{"compound": "C6H6N4O2", "space_group": "P-1", "system": "biaxial ε∥ = -2%, (100) plane", "method": "HSE06+D3(BJ)", "remark": "doubtful", "mh* (harmonic average over directions) [m0]": 4.416}
{"compound": "Fe3As", "space_group": "Pm-3n", "method": "SevenNet-0 (machine-learned potential)", "ΔHf [eV atom⁻¹]": -0.10}
{"compound": "Ti2Ni4InGa", "space_group": "P4/mmm", "method": "LDA", "average volume per atom [Å^3/atom]": 12.8}
{"compound": "Cu4ZnAl", "space_group": "P-1", "method": "PET-OMat-S (machine-learned potential)", "ΔHf [eV atom⁻¹]": -0.13}
{"compound": "OCl2", "space_group": "I41/amd", "system": "under 0.5 GPa pressure", "method": "B3LYP", "calculated band-gap energy [eV]": 3.03}
{"compound": "YNi2", "space_group": "Fd-3m", "method": "HSE06", "frequency of the lowest Γ-point optical mode (negative values denote imaginary frequencies) [cm-1]": 117.9}
{"compound": "Be2Zn3S3Te2", "space_group": "R3m", "system": "[0001], [1-100] shear strain component = +1.8%", "method": "HSE06", "calculated band-gap energy [eV]": 1.49}
{"compound": "Hg2SnSiP4", "space_group": "I-4", "method": "AM05", "remark": "doubtful: it includes the strain energy of another functional's geometry", "ΔHf [eV atom⁻¹]": -0.05}
{"compound": "CoCu3", "space_group": "Cmmm", "method": "LDA", "remark": "doubtful", "magnetocrystalline anisotropy energy E_MCA (positive favors an easy axis) [meV per atom]": 0.064, "magnetocrystalline anisotropy energy density (positive for an easy axis) [MJ/m³]": 0.963}
{"compound": "In4Cd3", "space_group": "R-3m", "method": "r2SCAN", "average volume per atom [Å^3/atom]": 25.3}
{"compound": "Cs2Tl3I2Br3", "space_group": "C2/m", "method": "r2SCAN", "electron effective mass [m0]": 0.89}
{"compound": "V3CP", "space_group": "Cmcm", "system": "biaxial ε∥ = -0.5%, (001) plane", "method": "PBEsol", "average volume per atom [Å^3/atom]": 11.0}
{"compound": "AlB4Sb3As2", "space_group": "R3m", "system": "under uniaxial strain of +2.25% in the [11-20] direction", "method": "MS-B86bl", "calculated band-gap energy [eV]": 0.00}
{"compound": "Au2CdGeS4", "space_group": "Pmn21", "method": "LAK", "remark": "doubtful", "mh* (harmonic average over directions) [m0]": 0.778}
{"compound": "corundum-type Mg4Ta2O9", "space_group": "P-3c1", "system": "(11-20) plane strained biaxially by +2%, remaining dimensions unchanged", "method": "PBEsol", "elastic strain energy [meV per atom]": 8.755, "mean in-plane normal stress in the tension-positive convention [GPa]": 6.654}
{"compound": "Ca2PdH4", "space_group": "I4/mmm", "method": "SOGGA11", "frequency of the lowest Γ-point optical mode (negative values denote imaginary frequencies) [cm-1]": 111.0}
{"compound": "Ge6Si5C3", "space_group": "Cm", "system": "ε = +2% along [001], all other strain components zero", "method": "AM05", "density of electronic states g(E) within roughly 0.4 eV on either side of the Fermi level [states/eV per atom]": 0.080}
{"compound": "TlSeO2F", "space_group": "P21/m", "system": "keeping the KSeO2F lattice", "method": "PBEsol0", "calculated band-gap energy [eV]": 4.24}
{"compound": "Ir5CoAl4", "space_group": "P4/mmm", "method": "r2SCAN", "density of electronic states g(E) within roughly 0.2 eV on either side of the Fermi level [states/eV per atom]": 0.270, "spin polarization near the Fermi level [%]": -38.25, "largest atomic spin magnetic moment [μB]": 2.276}
{"compound": "Ba2IrCuO6", "space_group": "I4/m", "method": "MACE-MPA-0 (machine-learned potential)", "frequency of the lowest Γ-point optical mode (negative values denote imaginary frequencies) [cm-1]": -41.45}
{"compound": "GeCN2", "space_group": "P63/mmc", "method": "rev-vdW-DF2", "calculated band-gap energy [eV]": 0.20}
{"compound": "Ta3W3Ti2", "space_group": "Immm", "method": "r2SCAN", "average volume per atom [Å^3/atom]": 16.8}
{"compound": "4H-GeC", "space_group": "P63mc", "system": "-1.5% uniaxial strain along [0001]", "method": "evGW@r2SCAN", "calculated band-gap energy [eV]": 3.05}
{"compound": "Ag2InBiI6", "space_group": "R3", "system": "on the lattice of K2InBiI6", "method": "PBEsol", "electron effective mass [m0]": 0.43}
{"compound": "Ta3B2", "space_group": "P4/mbm", "system": "biaxial ε∥ = -3%, (110) plane", "method": "SG4", "average volume per atom [Å^3/atom]": 11.9}
{"compound": "MgTi2O4", "space_group": "Cmcm", "system": "biaxial ε∥ = +1.5%, (001) plane", "method": "PET-OMAD-S (machine-learned potential)", "average volume per atom [Å^3/atom]": 9.8}
{"compound": "Y6FeAs2", "space_group": "P-62m", "method": "PBEsol+DMFT", "largest paramagnetic-state d-shell local moment at long times [μB]": 0.402, "largest unscreened (instantaneous) d-shell local moment [μB]": 1.879, "quasi-particle mass in units of the bare band mass": 1.085}
{"compound": "RuO4 (ruthenium(VIII) oxide)", "space_group": "C2/c", "method": "PET-OMAD-S+D3(BJ) (machine-learned potential)", "average volume per atom [Å^3/atom]": 14.8}
{"compound": "FeO", "space_group": "P63/mmc", "observed": "FeO (Fm-3m): ordered moment = 4.03 μB (for Fe, for the composition Fe₀.₉₉O, at 8 K, by neutron diffraction, on a powder)", "method": "PBEsol", "remark": "doubtful", "largest atomic spin magnetic moment [μB]": 3.583}
{"compound": "fergusonite LuNbO4", "space_group": "C2/c", "system": "on the lattice of DyNbO4", "method": "PBEsol", "polycrystalline transverse sound velocity [km/s]": 2.868, "Debye temperature from elastic constants [K]": 415.1}
{"compound": "Sc4Ir3", "space_group": "R-3m", "system": "ε = +1% along [11-20], all other strain components zero", "method": "vdW-DF2", "density of electronic states g(E) within roughly 0.2 eV on either side of the Fermi level [states/eV per atom]": 0.564}
{"compound": "YSc2In2N5", "space_group": "R3m", "system": "under uniaxial strain of +1% in the [0001] direction", "method": "r2SCAN", "mh* (harmonic average over directions) [m0]": 0.438, "elastic strain energy [meV per atom]": 1.229, "uniaxial stress (+ tensile, − compressive) [GPa]": 3.404}